Simulation summary

According to PBE+U, Gd2MnGa8 (space group P4/mmm) has a largest on-site spin moment of 6.910 μB.

At the DFT (PBE) level, V4Ni4GaSi3 (space group P-43m) (in the V4Ni4SnSi3 lattice) shows a largest on-site spin moment of 0.887 μB.

According to DFT (r2SCAN), Li4Co3OF8 (space group Cm) has a largest on-site spin moment of 2.622 μB.

According to DFT (PBEsol), Rb2Co3S4 (space group Fmmm) has a largest on-site spin moment of 0.923 μB.

At the DFT (PBEsol) level, Co3NiV8 (space group Pm-3m) (remark: doubtful) shows a largest on-site spin moment of 0.133 μB.

According to DFT (r2SCAN), O3-NaVO2 (remark: not the ground state) has a largest on-site spin moment of 1.834 μB. Experiment gives NaVO2 (C2/m) an ordered moment of 0.98 μB (powder, for V).

According to PBE+U, NaLi3V4O12 (space group C2) has a largest on-site spin moment of 0.000 μB.

According to PBE+U, Li5Ni3As4O16 (space group Pm) has a largest on-site spin moment of 1.790 μB.

According to DFT (r2SCAN), LaMn2F8 (space group I-42m) has a largest on-site spin moment of 4.220 μB.

According to DFT (PBE), EuAl2Si2 (space group P-3m1) (on the lattice of CaAl2Si2) has a largest on-site spin moment of 6.674 μB.

According to DFT (r2SCAN), Fe3Bi4O6F6 (space group I-43m) has a largest on-site spin moment of 3.690 μB.

According to hybrid DFT (HSE06), MnTe (manganese(II) telluride) (space group P63/mmc) has a largest on-site spin moment of 3.909 μB. In the lab, MnTe (NiAs type, P63/mmc) shows an ordered moment of 5 μB (for Mn).

At the PBE+rVV10L level, a nanosheet of Ti2Cl3Br3 shows a largest on-site spin moment of 0.827 μB.

At the PBE+D3(BJ) level, Re4Se5Te3 (space group P3m1) (in the W4Se5Te3 lattice) (remark: doubtful) shows a largest on-site spin moment of 0.426 μB.

According to DFT (PBE), V2Ag9Al3 (space group P-3m1) has a largest on-site spin moment of 2.420 μB.

At the DFT (PBEsol) level, MnSnTa2O8 (space group C2/m) ((100) biaxial strain, ε = +2.4%) shows a largest on-site spin moment of 4.329 μB, a strain energy per atom of 5.514 meV/atom and a half-trace of the in-plane stress tensor (compression negative) of 2.639 GPa.